Within GGA-PBEsol, Ti$_4$RuFe$_3$ [I4/mmm, #139] (at 6 GPa) is found to have a computed band gap E$_g$ of 0.0 eV.

IrPtPd$_4$Au$_2$ [I4/mmm, #139] was studied in GGA-PBEsol, where its computed band gap E$_g$ equals 0.0 eV.

NaInSb [P1, #1] was studied in HLE16, where its computed band gap E$_g$ equals 0.3 eV.

C10H24Cu2N4O8 [P-1] (at 0.5 GPa) was studied in HSE06+D3(BJ) (remark: not the ground state), where its computed band gap E$_g$ equals 3.3 eV.

Within HSE, CaIn$_5$O$_8$ [F$\bar{4}$3m, #216] (at 5 GPa) is found to have a computed band gap E$_g$ of 0.0 eV.

Cd$_4$Zn$_4$Se$_7$Te [Pmm2, #25] was studied in HSE, where its computed band gap E$_g$ equals 1.6 eV.

Co4Sb4SeS3 [R3] was studied in HSE, where its computed band gap E$_g$ equals 1.3 eV.

PuGe3 [Pm-3m] was studied in HISS (remark: not the ground state), where its computed band gap E$_g$ equals 0.0 eV.

Within r²SCAN+rVV10+SOC, BaAgCuSb$_2$ [P4/nmm, #129] is found to have a computed band gap E$_g$ of 0.0 eV.

molybdenum diphosphide (MoP$_2$) [C2/m, #12] was studied in PBEsol+DMFT, where its computed band gap E$_g$ equals 0.0 eV. Experiment gives MoP2 (orthorhombic Cmc21) a band gap of 0 eV (metallic, no gap).

Nb3WMo4 [P4/mmm] was studied in GGA-PBEsol, where its computed band gap E$_g$ equals 0.0 eV.

Sn$_6$H$_{16}$O$_4$P$_2$ [P$\bar{1}$, #2] was studied in rVV10, where its computed band gap E$_g$ equals 2.0 eV.

Ag$_2$SrO$_2$ [P$\bar{3}$m1, #164] was studied in BLYP, where its computed band gap E$_g$ equals 0.0 eV.

Within HSE, Mn$_4$P$_3$ [C2/m, #12] (at 6 GPa) is found to have a computed band gap E$_g$ of 0.0 eV.

Within HISS, RuF2Cl2 [Cmmm] (remark: not the ground state) is found to have a computed band gap E$_g$ of 3.4 eV.

PtRh$_3$Al$_4$ [Im$\bar{3}$m, #229] was studied in OFR2, where its computed band gap E$_g$ equals 0.0 eV.

Fe$_3$Pt [P4/mmm, #123] was studied in GGA-PBEsol, where its computed band gap E$_g$ equals 0.0 eV.

Within HSE, chalcopyrite silver aluminum selenide (-1.6% uniaxial deformation along [110]) is found to have a computed band gap E$_g$ of 2.4 eV. In the lab, unstrained AgAlSe2 (I-42d) shows a band gap of 2.55 eV.

Al$_2$SnSe [I$\bar{4}$2d, #122] was studied in TM, where its computed band gap E$_g$ equals 1.1 eV.

Within LDA (VWN), Li$_2$NbVS$_4$ [P$\bar{6}$m2, #187] is found to have a computed band gap E$_g$ of 0.3 eV.

Within r²SCAN+D3(BJ), GeH$_3$Br [Cmc2$_1$, #36] is found to have a computed band gap E$_g$ of 4.5 eV.

Within HSE06@PBE, HfGeSi$_2$O$_8$ [P3, #143] (ε$_{biax}$ = +1.6% in the (0001) plane, all other strains zero) is found to have a computed band gap E$_g$ of 6.4 eV.

W$_3$Ti$_2$Si$_2$C$_7$ [R3m, #160] was studied in optB88-vdW, where its computed band gap E$_g$ equals 0.0 eV.

TeBi$_2$ [P$\bar{3}$m1, #164] (at 1 GPa) was studied in rev-vdW-DF2, where its computed band gap E$_g$ equals 0.0 eV.

B1 gallium nitride (-0.75% isotropic strain within the (110) plane) was studied in DD-RSH-CAM, where its computed band gap E$_g$ equals 2.5 eV. Experimentally, unstrained GaN (P63mc) has a band gap of 3.44 eV (direct).

La$_4$Ti$_3$O$_{12}$ [R$\bar{3}$, #148] (+1.6% isotropic strain within the (0001) plane) was studied in evGW@r²SCAN, where its computed band gap E$_g$ equals 5.5 eV. In experiments on La4Ti3O12 (R-3), the optical gap is 3.9 eV (at an unstated temperature, from a diffuse-reflectance Tauc plot, on a powder).

Within WC, LuCr$_2$AlO$_6$ [R3, #146] (using the ScCr$_2$AlO$_6$ cell parameters) is found to have a computed band gap E$_g$ of 1.5 eV.

KCaHgSb [P$\bar{4}$3m, #215] was studied in DD-r²SCANH, where its computed band gap E$_g$ equals 1.5 eV.

Within HLE17, carbon tetrafluoride phase II (at 8 GPa) is found to have a computed band gap E$_g$ of 12.1 eV.

CBrAs [R3m] (-0.5% biaxial strain in the (0001) plane) was studied in LDA, where its computed band gap E$_g$ equals 2.2 eV.

Within WC, ZrMn$_2$ [Fd$\bar{3}$m, #227] is found to have a computed band gap E$_g$ of 0.0 eV.

Within r²SCAN, Ba$_2$HfSe$_4$ [I4/mmm, #139] is found to have a computed band gap E$_g$ of 0.8 eV.